Simulation summary

LiCdH2 [P4/mmm] by LAK → formation energy 0.1 eV per atom
GaAlO3 [R-3] by SevenNet-0 (machine-learned potential) → volume 9 Å³ per atom
Cs2LiInCl6 [R-3m] by DFT-PBEsol → volume 27 Å³ per atom [measured: volume 28.02 Å³/atom (diffraction)]
triclinic HFeO2 [P-1] by DFT-PBE → calculated smallest direct gap 0.547 eV
trigonal NbW2MoS8 [P3m1], -1.5% biaxial strain in the (0001) plane by DFT-r2SCAN → density of states within about 0.4 eV of the Fermi level 0.194 states/eV per atom
tetragonal Mn6GeSi [P4/mmm] by DFT (LDA) (remark: not the ground state) → density of states within about 0.2 eV of the Fermi level 1.201 states/eV per atom, spin polarisation near the Fermi level 60.13 %, largest spin moment on one atom 1.752 μB
hexagonal TaWN2 [P-6], on the lattice of TaTiN2 by LAK → density of states within about 0.4 eV of the Fermi level 0.423 states/eV per atom
2H-copper gallium oxide by GW (G0W0 from PBE) → calculated band gap 2.2 eV [measured: CuGaO2 (phase not stated): optical gap 3.6 eV (direct absorption edge, at F and L points)]
CdSnO3 [R32], +3% biaxial strain in the (11-20) plane, other dimensions held by DFT-PBE (remark: doubtful) → energy relative to the unstrained cell 19.89 meV/atom
W2MoS3Se3, two-dimensional (2D) nanosheet, +3% biaxial strain in its plane by PBE0@PBE (remark: doubtful) → ionization potential 5.8 eV
orthorhombic SnSi5Ge6 [Pmm2], -0.5% uniaxial strain along [100] by DFT-PBEsol → longest distance from Ge to its first shell of neighbours 2.609 Å, mean transverse strain 0.102 %
tetrarooseveltite (bismuth(III) arsenate) by DFT-PBEsol → formation energy -1.4 eV per atom [measured: BiAsO4 (phase not stated): formation enthalpy -795.21 kJ/mol (298.15 K)]
hexagonal Mo3TlTe3 [P63/m] by SevenNet-l3i5 (machine-learned potential) → volume 27 Å³ per atom [measured: volume 25.20 Å³/atom (diffraction)]
rhombohedral nickel monoxide [R-3m] by DFT (LDA) → largest spin moment on one atom 1.162 μB [measured: ordered moment 2 μB (rhombohedral, for Ni, neutron diffraction)]
orthorhombic Ge2SSe [Pmm2] by DFT-PBE (remark: without LO-TO splitting) → highest zone-center phonon frequency 220 cm⁻¹
orthorhombic YOH [Fddd] by DFT-PBE → volume 14 Å³ per atom
orthorhombic AuAlTeSe [Pmm2], at 6 GPa by PBE+D3(BJ) → lattice constant a 3.989 Å, lattice constant b 4.009 Å, lattice constant c 5.277 Å, density 8.471 g/cm³, mean distance to the nearest neighbour 2.620 Å, longest distance from Te to its first shell of neighbours 2.754 Å
rhombohedral cadmium tin arsenide [R-3m] by DFT-PBEsol → bulk modulus 73 GPa
monoclinic FeCo2NiB2 [Cm] by PET-OMat-S (machine-learned potential) → lowest optical phonon at the zone centre (negative if imaginary) 126.5 cm⁻¹
corundum-type indium sesquioxide, +2% biaxial strain in the (11-20) plane, other dimensions held by DFT-PBEsol → mean in-plane stress, positive in tension 6.532 GPa
trigonal In3Ga2AlN6 [P3m1] by PET-OMat-S (machine-learned potential) → volume 14 Å³ per atom
trigonal Sn4TaGe3 [P3m1] by DFT (LDA) → volume 29 Å³ per atom
tetragonal CaMnBi2 [P4/nmm], +3.6% biaxial strain in the (100) plane by DFT-PBEsol → net magnetic moment 0.0 μB per atom
orthorhombic Ag2MnO3 [Cmc21] by DFT-r2SCAN → net magnetic moment 0.5 μB per atom